DFT results

## SrSc2S4 in I422
PET-MAD-S 1.6 (machine-learned potential) results
mean atomic volume: 26.0 Å3/atom
measured: SrSc2S4 (Pnma): volume 21.44 Å³/atom (diffraction)

## YHfPt6 in P4/mmm
HSE06 results
mean atomic volume: 16.5 Å3/atom

## Ag2SbGaTe4 in C2
HSE06 results
mean atomic volume: 34.1 Å3/atom

## Bi3Se4 in R-3m, -1% biaxial strain in the (0001) plane
rev-vdW-DF2 results
mean atomic volume: 29.0 Å3/atom
measured: unstrained Bi3Se4 (R-3m): volume 29.67 Å³/atom (diffraction)

## AlSn2TaO6 in Fm-3m
SevenNet-0 (machine-learned potential) results
mean atomic volume: 12.2 Å3/atom

## Mn2Zn2N in P4/mmm
WC results
mean atomic volume: 12.2 Å3/atom

## Cu4ZnPb in P-1
PET-OMat-S (machine-learned potential) results
mean atomic volume: 15.2 Å3/atom

## NaAuO2 in Cmcm, under uniaxial strain of +3% in the [010] direction
PET-OMat-S (machine-learned potential) results
mean atomic volume: 16.1 Å3/atom

## Ba2Ag4InSi3 in P-4m2
PET-OMAD-S (machine-learned potential) results
mean atomic volume: 22.1 Å3/atom

## ordered Ag4Al1.5Ga1.5 in Pm, 58% unlike-species pairs, Pm ordering
PBEsol results
mean atomic volume: 16.4 Å3/atom

## InGa3Al2N6 in R3
PET-OMat-S (machine-learned potential) results
mean atomic volume: 12.0 Å3/atom

## Mg5Y in C2/m
PBEsol results
mean atomic volume: 24.1 Å3/atom

## CaNbVO6 in P-1, P-1 order with 33% unlike pairs
PBEsol results
remark: doubtful: it relaxed to a cell whose proportions differ from the given one's by over 8%
mean atomic volume: 13.0 Å3/atom

## Hf3PtS4Te4 in R3m
PBEsol results
mean atomic volume: 25.5 Å3/atom

## ZrIrAs in P4_2/mmc
PBEsol results
mean atomic volume: 19.3 Å3/atom

## CuAgGa2Se4 in Aem2
r2SCAN results
mean atomic volume: 23.5 Å3/atom

## Hg5ZnS2Te4 in Cm
Stillinger-Weber (force field) results
mean atomic volume: 29.6 Å3/atom

## CaAuZn in Pnma
PET-OMAD-S (machine-learned potential) results
mean atomic volume: 20.5 Å3/atom

## BaMg2LaNi in P4/mmm
BEEF-vdW results
mean atomic volume: 29.9 Å3/atom

## La3PtGa5 in P-62m
PBEsol results
mean atomic volume: 21.8 Å3/atom

## LaPd2GeSb in P4/nmm
r2SCAN results
mean atomic volume: 21.1 Å3/atom

## AuCu2GaS4 in Fmm2
PBEsol results
mean atomic volume: 18.7 Å3/atom

## S in C2/c, at p = 2 GPa
r²SCAN+D3(BJ) results
mean atomic volume: 22.6 Å3/atom
measured: S (Fddd) at ambient pressure: volume 25.52 Å³/atom (diffraction)

## K2PdF3Br in Amm2
SevenNet-l3i5 (machine-learned potential) results
mean atomic volume: 21.5 Å3/atom